cubic NaScSe2 (Fd-3m, No. 227)
functional: DD-r2SCANH with spin-orbit coupling
smallest vertical gap relative to the band gap E_g, both from DD-r2SCANH: 0.00 eV

monoclinic CeNiC2 (Cc, No. 9), without spin polarization
functional: r2SCAN
shear modulus G: 72.2 GPa
tensile modulus: 189 GPa

trigonal MgAlSe2Br (P3m1, No. 156)
functional: r2SCAN+rVV10
volume: 24.6 Å³/atom

rhombohedral NCl5 (nitrogen pentachloride) (R3m, No. 160)
functional: r2SCAN+D4
density ρ: 2.06 g/cc
energy above the convex hull of competing phases: 351 meV/atom

hexagonal YAuSi (P63/mmc, No. 194)
functional: r2SCAN
volume: 20.7 Å³/atom
lab value: YAuSi (P63mc): volume = 20.03 Å³/atom (diffraction)

monoclinic NaMgCoF5 (Cm, No. 8)
functional: PBE
density ρ: 2.92 g/cc
energy above the convex hull of competing phases: 77 meV/atom
cohesive energy (E_coh): 4.26 eV atom⁻¹

orthorhombic EuPdZn (Pnma, No. 62)
functional: r2SCAN
volume: 21.0 Å³/atom

tetragonal PbEuCl4 (P4/mmm, No. 123)
functional: r2SCAN
E_form: -2.07 eV atom⁻¹